Computed values

## monoclinic ClKO$_3$
AM05 results
average volume per atom: 18 Å³ per atom
experiment: volume 17.05 Å³/atom (diffraction)

## Hg$_2$STe$_2$Zn (I$\bar{4}$m2)
Stillinger-Weber (force field) results
average volume per atom: 29 Å³ per atom

## GeMnN$_2$ (R$\bar{3}$m)
PET-OMat-S (machine-learned potential) results
remark: not the ground state
average volume per atom: 11 Å³ per atom

## TiPt2Se3Te3 (P3m1)
r2SCAN+rVV10 results
average volume per atom: 24 Å³ per atom

## AgB$_2$F$_8$Pd (P$\bar{3}$m1)
r2SCAN results
average volume per atom: 14 Å³ per atom

## Ta7Mo (I4/mmm)
r2SCAN results
average volume per atom: 18 Å³ per atom

## Ru$_7$Ti$_5$ (P$\bar{3}$m1)
SevenNet-l3i5 (machine-learned potential) results
average volume per atom: 16 Å³ per atom

## Cu$_3$Se$_2$Te$_2$V (Cmm2), P1 order
MACE-MPA-0 (machine-learned potential) results
average volume per atom: 24 Å³ per atom